{"compound": "trigonal CdNa₂STe", "space_group": "#156", "system": "(112̄0) slab, slab thickness = 4.6 Å", "method": "MS-PBEl", "E_vac − E_VBM [eV]": 4.45}
{"compound": "hexagonal Sc₂SbSe", "space_group": "#187", "method": "r²SCAN+SOC", "mean density of states in a window of roughly ±0.2 eV centred on E_F [states/eV per atom]": 0.447, "average electron speed at the Fermi level [10⁵ m/s]": 4.317}
{"compound": "monoclinic Pt₂S₃Se", "space_group": "#8", "system": "freestanding sheet, 2 monolayers", "method": "r²SCAN+D3(BJ)+SOC", "remark": "doubtful", "E_vac − E_VBM [eV]": 6.14}
{"compound": "cubic TbPo", "space_group": "#225", "method": "GGA-PBEsol", "a [angstrom]": 6.331, "ρ_calc [g/cc]": 9.632, "average nearest-neighbour interatomic distance [angstrom]": 3.165, "shortest interatomic distance d_min [angstrom]": 3.165, "lab value": "a = 6.254 Å (diffraction)"}
{"compound": "NiPtO3", "space_group": "R-3", "system": "(11-20) surface, 5.1 Å film", "method": "r²SCAN+rVV10", "remark": "not the ground state", "net magnetic moment μ [μB per atom]": 0.51}
{"compound": "cubic NiTa₃", "space_group": "#223", "system": "Fe substitutional on Ni, 1 out of 8", "method": "PET-OMat-S (machine-learned potential)", "energy of substitution [eV]": 0.02}
{"compound": "Sr2Pt4GaAl3", "space_group": "C222", "system": "K substituting for Sr, 1 in 6", "method": "vdW-DF-C09", "remark": "doubtful: it includes the strain energy of another functional's geometry", "energy of substitution [eV]": 2.01}
{"compound": "tetragonal SnHgCu₂Te₄", "space_group": "#121", "system": "Au substitutional on Sn, 1 out of 4", "method": "r²SCAN", "a [angstrom]": 6.226, "unit-cell edge length c [angstrom]": 12.29, "mean dopant–neighbour distance over the 4 closest atoms [angstrom]": 2.687, "change in average atomic volume [%]": -1.666}